Calculations on NbNiAl2 [Fm-3m, #225] with PBE yield a lattice constant a of 6.163 Å, a ρ_calc of 5.832 g cm⁻³ and an average nearest-neighbour interatomic distance of 2.669 Å. Calculations on Ga4As3Sb [R3m, #160] (-2.4% biaxial strain in the (0001) plane) with r2SCAN yield a lattice constant a of 3.994 Å, a lattice parameter c of 40.55 Å, a ρ_calc of 5.561 g cm⁻³, an average nearest-neighbour interatomic distance of 2.457 Å, a minimum first-shell distance around As of 2.438 Å and a maximum first-shell bond length around arsenic of 2.456 Å. With PBEsol, we obtain for NiAs-type titanium monosulfide a lattice constant a of 3.208 Å, a lattice parameter c of 6.416 Å, a ρ_calc of 4.642 g cm⁻³, an average nearest-neighbour interatomic distance of 2.450 Å, a minimum first-shell distance around S of 2.450 Å and a maximum first-shell bond length around sulfur of 2.450 Å. In experiments on it, a = 3.305, c = 6.36 Å and the density is 4.57 g/cm³ (x-ray). With PBEsol, we obtain for wurtzite gallium arsenide [P63mc, #186] (-1.5% biaxial strain in the (0001) plane) a lattice constant a of 3.950 Å, a lattice parameter c of 6.653 Å, a ρ_calc of 5.344 g cm⁻³, an average nearest-neighbour interatomic distance of 2.437 Å, a minimum first-shell distance around Ga of 2.437 Å and a maximum first-shell bond length around gallium of 2.467 Å. In the lab, unstrained GaAs (P63mc) shows a = 3.989, c = 6.564 Å (powder). In the lab, unstrained GaAs (zincblende, F-43m) shows a density of 5.316 g/cm³ (300 K).